{"formula": "PbSi5N8", "sg": "Pm", "xc": "PET-MAD-S 1.6 (machine-learned potential)", "bulk modulus [GPa]": 170}
{"formula": "ScInAl4N6", "sg": "Cm", "xc": "PET-MAD-S 1.6 (machine-learned potential)", "bulk modulus [GPa]": 181}
{"formula": "Cu", "xc": "DFT (PBE)", "bulk modulus [GPa]": 141, "measured": "bulk modulus 140 GPa (fcc)"}
{"formula": "2H-Ge", "xc": "DFT (PBE)", "bulk modulus [GPa]": 59, "measured": "Ge (phase not stated): bulk modulus 77 GPa (powder, from equation-of-state fit, energy-dispersive X-ray diffraction)"}
{"formula": "AlRu2Ti", "sg": "Fm-3m", "case": "in the unit cell of TiNi2Al", "xc": "SevenNet-l3i5 (machine-learned potential)", "bulk modulus [GPa]": 349}
{"formula": "Ac", "sg": "Fm-3m", "xc": "optB86b-vdW", "bulk modulus [GPa]": 26}
{"formula": "YAlO3", "sg": "Pm-3m", "case": "on the lattice of LaAlO3", "xc": "DFT (PBE)", "bulk modulus [GPa]": 142, "measured": "unstrained YAlO3 (Pnma): bulk modulus 200.4 GPa"}
{"formula": "Al3PAsSb", "sg": "P3m1", "xc": "DFT-LDA", "bulk modulus [GPa]": 70}
{"formula": "InScO3", "sg": "R3c", "xc": "MACE-MPA-0 (machine-learned potential)", "bulk modulus [GPa]": 162}
{"formula": "AlGaO3", "sg": "Pm-3m", "xc": "SevenNet-l3i5 (machine-learned potential)", "bulk modulus [GPa]": 186}
{"formula": "anatase-type ZrO2", "sg": "I4_1/amd", "xc": "SevenNet-l3i5 (machine-learned potential)", "bulk modulus [GPa]": 175, "measured": "ZrO2 (P21/c): bulk modulus 187 GPa (single crystal, average of single-crystal elastic constants from Brillouin scattering)"}
{"formula": "half-Heusler NiTbSb", "xc": "DFT (PBEsol)", "bulk modulus [GPa]": 98}
{"formula": "Ta", "sg": "Im-3m", "xc": "SCAN", "bulk modulus [GPa]": 212, "measured": "bulk modulus 196.3 GPa (bcc, polycrystal, 298 K)"}
{"formula": "HfSi5N8", "sg": "R-3m", "xc": "MACE-MPA-0 (machine-learned potential)", "bulk modulus [GPa]": 264}
{"formula": "GaLiC", "sg": "F-43m", "xc": "DFT (PBEsol)", "bulk modulus [GPa]": 131}
{"formula": "Ga5P2As2Sb", "sg": "I-4m2", "xc": "DFT (PBEsol)", "bulk modulus [GPa]": 70}
{"formula": "V3NbO8", "sg": "Cmmm", "xc": "SevenNet-l3i5 (machine-learned potential)", "bulk modulus [GPa]": 206}
{"formula": "AgGeAs", "sg": "P4_2/mmc", "xc": "PET-OMAD-S (machine-learned potential)", "bulk modulus [GPa]": 67}
{"formula": "Mg6S3SeTe2", "sg": "P3m1", "xc": "PET-OMAD-S (machine-learned potential)", "bulk modulus [GPa]": 45}
{"formula": "PdPtGeSi", "sg": "P4mm", "xc": "PET-OMat-S (machine-learned potential)", "bulk modulus [GPa]": 145}
{"formula": "TaWV2", "sg": "Fm-3m", "xc": "DFT (PBE)", "bulk modulus [GPa]": 214}
{"formula": "TaTiHfN3", "sg": "P-3m1", "case": "ordered, space group P-3m1, 33% unlike pairs", "xc": "DFT-LDA", "bulk modulus [GPa]": 325}
{"formula": "WHfN2", "sg": "P-6m2", "xc": "PET-OMAD-S (machine-learned potential)", "bulk modulus [GPa]": 291}
{"formula": "GaS", "sg": "R-3m", "xc": "DFT-LDA", "bulk modulus [GPa]": 37, "measured": "GaS (P63/mmc): bulk modulus 37 GPa"}